First-principles data

formula; symmetry; system; experiment; functional; remark; result
Ca2AlF8; C2/m; -; -; DFT-r2SCAN; without LO-TO splitting; ω_max(Γ) 617 1/cm
Fe₂Rh; Fd-3m; -; -; SevenNet-l3i5 (machine-learned potential); -; cell volume per atom 12 Å^3/atom
TlBr₂I; P6₃/mmc; -; -; DFT (LDA); -; E_f -0.7 eV atom⁻¹
InGaS₃; Cmc2₁; -3% uniaxial strain along [100], other dimensions held; unstrained InGaS3 (P61): band gap 2.73 eV (imaging spectroscopic ellipsometry); PBE0-1/3; -; calculated E_g 4.2 eV
Mg₃CuAl₃Ge₂; P-62m; -; -; DFT-HSE06; doubtful: it includes the strain energy of another functional's geometry; E_f -0.2 eV atom⁻¹
SnZnSeTe; P6₃mc; -; -; RS-DDH; -; calculated smallest direct gap 1.228 eV
Hf₂TiZr₆Ag₃; Cmmm; +1.5% biaxial strain in the (001) plane; -; r²SCAN+SOC; -; near-Fermi-level density of states (DOS, window half-width ≈ 0.4 eV) 0.843 states/eV per atom
Cs2Cd2SSe2; C2/m; -; -; DFT-r2SCAN; -; effective mass of electrons 0.26 mₑ
CrSe; P6₃/mmc; -; -; MACE-MPA-0 (machine-learned potential); -; highest zone-center phonon frequency of the computed cell 182.4 1/cm
Cs3VO4; I-42m; -; -; DFT-r2SCAN; -; cell volume per atom 26 Å^3/atom
Sr₄AsBiO; I4mm; -; -; DFT-HSE06; -; calculated E_g 1.7 eV
TiPdIrAu; I-4m2; on the lattice of TiPdNiAu; -; DFT-r2SCAN; -; "ρ_0λ within the basal plane 15.52 10⁻¹⁶ Ω m²; (ρλ)_c 9.501 10⁻¹⁶ Ω m²"
MnSi₄; Im-3m; on the lattice of MnGe4; -; DFT-r2SCAN; -; net spin moment 0.6 μB/atom
Al₄As₃Bi; Amm2; -; -; PET-OMAD-S (machine-learned potential); -; E_f -0.2 eV atom⁻¹
Sr₂Co₂GaGe; P4mm; on the lattice of Sr2Ir2GaGe; -; DFT-PBEsol; without LO-TO splitting; ω_max(Γ) 246 1/cm
MnAlF5; Immm; +1.6% biaxial strain in the (100) plane; -; DFT-r2SCAN; without LO-TO splitting; ω_max(Γ) 709 1/cm
Cu6Ga2N; Fm-3m; -; -; DFT-PBEsol; -; E_f 0.1 eV atom⁻¹
Hf4Ta4Se3S; I4mm; -; -; vdW-DF3-opt2; -; E_f -0.8 eV atom⁻¹
La₃CuGeSe₇; P6₃; -; -; DFT-r2SCAN; -; E_f -1.6 eV atom⁻¹
CaSc₂Au₃; P4/mmm; -; -; DFT (LDA); -; E_f -0.8 eV atom⁻¹
TaMoN₂; Pmm2; -; -; DFT-HSE06; -; calculated E_g 0.0 eV
LaPtIn₃; I4mm; +1% biaxial strain in the (001) plane; -; DFT-r2SCAN; -; lowest zone-centre optic mode frequency (negative when imaginary) 29.25 1/cm
TaZr₂MoP₄; Pmm2; -; -; DFT (LDA); -; E_f -1.1 eV atom⁻¹
TiIr₂Al; Fm-3m; -; -; DFT-r2SCAN; -; E_f -1.0 eV atom⁻¹